* Ti8C5 [R-3m], under biaxial strain of -1.5% in the (0001) plane: MACE-MPA-0 (machine-learned potential) energy relative to the unstrained cell 7.119 meV/atom, mean in-plane stress, positive in tension -6.258 GPa
* ScSn2NbO6 [P4/mmm]: PBEsol volume 13.1 Å³ per atom
* Cu3Se2 [P4mm]: PET-OMAD-S (machine-learned potential) elastic constant C44 18.26 GPa, Poisson's ratio (Hill average) 0.366, longitudinal speed of sound in a polycrystal 3.901 km/s, transverse speed of sound in a polycrystal 1.794 km/s, elastic Debye temperature 238.4 K
* WGa2B2 [Imm2]: PBE lattice constant a 3.239 Å, lattice constant b 7.111 Å, lattice constant c 5.583 Å, density 8.910 g/cm³, mean distance to the nearest neighbour 2.048 Å, shortest distance from B to its first shell of neighbours 1.707 Å
* lithium metathiogermanate (Li2GeS3) [Cc], +1.12% [001]/[010] shear strain: PBE+D3(BJ) hole mass (harmonic mean over directions) 0.833 m_e
* Ga3AlP4 [Amm2], at 4.5 GPa: GW (G₀W₀@PBEsol) calculated smallest direct gap 2.057 eV
* Eu2Pd5Sn4 [Cmce]: PBE+U volume 23.5 Å³ per atom
* zinc germanium nitride (ZnGeN2) [P-6m2]: LDA lowest optical phonon at the zone centre (negative if imaginary) -221.4 cm⁻¹
* MnNiSeTe [P3m1], fixed MnZnSeTe cell: LDA (remark: doubtful) density of states within about 0.2 eV of the Fermi level 0.581 states/eV per atom, mean Fermi velocity 3.097 10⁵ m/s, spin polarisation near the Fermi level 36.84 %, largest spin moment on one atom 3.861 μB
* SnPtS4 [P-3m1]: rVV10 (remark: without LO-TO splitting) top optical phonon 331 cm⁻¹
* PbMoO5 [Amm2]: r2SCAN hole mass (harmonic mean over directions) 1.780 m_e
* gallium telluride (GaTe), nanosheet, fixed GaSe cell: PBE electron affinity 3.68 eV
* WTiO4 [Cmmm], +3% uniaxial strain along [010]: PET-MAD-S 1.6 (machine-learned potential) volume 11.0 Å³ per atom
* Fe4Co3Pt [P4/mmm]: PET-OMat-S (machine-learned potential) bulk modulus 177 GPa
* InGaS2 [P-6m2]: PBE+D3(BJ) (remark: without LO-TO splitting) top optical phonon 332 cm⁻¹
* YFe2Si2 [I4/mmm], -1% biaxial strain in the (001) plane: PBEsol strain normal to the (001) plane 1.031 %
* rock-salt TiN [Fm-3m]: RPBE bulk modulus 262 GPa [lab value: bulk modulus 318 GPa (rock-salt)]
* trigonal Te [P3121], -2% biaxial strain in the (0001) plane: CHGNet 0.3.0 (machine-learned potential) (remark: doubtful: it relaxed to a cell whose proportions differ from the given one's by over 8%) volume 37.4 Å³ per atom [lab value: unstrained Te (P3121): volume 34.00 Å³/atom (diffraction)]
* CoAg2Al [P3m1], +1.5% strain applied along the [11-20] axis: PET-OMat-S (machine-learned potential) volume 15.4 Å³ per atom
* KCrSe2 [R-3m]: SCAN largest spin moment on one atom 3.137 μB
* ordered LiTa0.5Nb0.5O3 [P4/m], at p = 1.5 GPa: PBE lattice constant a 5.398 Å, lattice constant c 3.931 Å, density 5.562 g/cm³, mean distance to the nearest neighbour 2.058 Å, shortest distance from Li to its first shell of neighbours 2.384 Å, longest distance from Li to its first shell of neighbours 2.384 Å
* ordered Ge0.5Si0.5O2 [Cmmm]: LDA lattice constant a 6.014 Å, lattice constant b 6.074 Å, lattice constant c 2.773 Å, density 5.401 g/cm³, mean distance to the nearest neighbour 1.797 Å
* lithium bismuthate (LiBiO3) [C2/m]: PBE (remark: doubtful: it includes the strain energy of another functional's geometry) energy relative to the R-3c structure 14.93 meV/atom
* TiCuAl2 [R3m]: EAM (force field) volume 15.9 Å³ per atom